DFT results

formula & space group & case & functional & cell volume per atom [Å^3/atom] & expt. \\
\hline
NpAuHg & #194 & - & DFT-r2SCAN & 23.0 & - \\
jacutingaite (HgPt2Se3) & - & - & r2SCAN+rVV10 & 21.0 & HgPt2Se3 (C2/m): volume = 23.82 Å³/atom (diffraction) \\
α-MoCl3 & - & - & r2SCAN+rVV10 & 23.2 & volume = 22.22 Å³/atom (diffraction) \\
CuPt-ordered Ga0.5Al0.5As & #160 & - & r2SCANh & 22.7 & - \\
CuNiPd2Te2 & P-4m2 & - & DFT-r2SCAN & 17.3 & - \\
Li3B13N14 & #7 & - & r2SCANh & 9.6 & - \\
TlLaF6 & #123 & - & optB86b-vdW & 11.6 & - \\
Ni3Sb & #59 & - & DFT-PBE & 13.0 & volume = 13.02 Å³/atom (diffraction) \\
Mg(O2)2 & I4/mmm & - & r2SCAN+rVV10 & 9.9 & - \\
KMn4NCl6 & F-43m & - & r2SCAN+U & 24.7 & - \\
WB2 & #59 & - & DFT-PBE & 9.6 & WB2 (P6/mmm): volume = 8.03 Å³/atom (diffraction) \\
NiScF6 & #148 & - & r2SCAN+U & 13.0 & - \\
Co2P & #225 & - & DFT-r2SCAN & 11.1 & Co2P (Pnma): volume = 10.92 Å³/atom (diffraction) \\
FeBe3 & #194 & spin polarisation off & DFT-PBE & 8.3 & - \\
TiPd & P21/m & - & DFT-PBEsol & 15.1 & TiPd (Pm-3m): volume = 16.08 Å³/atom (diffraction) \\
Li5TiAg4 & #129 & - & DFT-r2SCAN & 16.3 & - \\
Cs2TcI6 & #164 & - & r2SCAN+rVV10 & 41.1 & - \\
Ba2CoPtO6 & C2/m & - & r2SCAN+U & 14.5 & - \\
CaYCrO4 & #7 & - & r2SCAN+U & 12.2 & - \\
VIrSi & #216 & - & r2SCAN+rVV10 & 15.4 & - \\
LiAlV4O6 & #5 & - & r2SCAN+U & 9.5 & - \\
Ti4Mn4H & P4/mmm & no spin & DFT-r2SCAN & 11.8 & - \\
PbMgO3 & #161 & - & DFT-HSE06 & 11.9 & - \\
RbMnCrTe2 & #119 & - & DFT-r2SCAN & 30.1 & - \\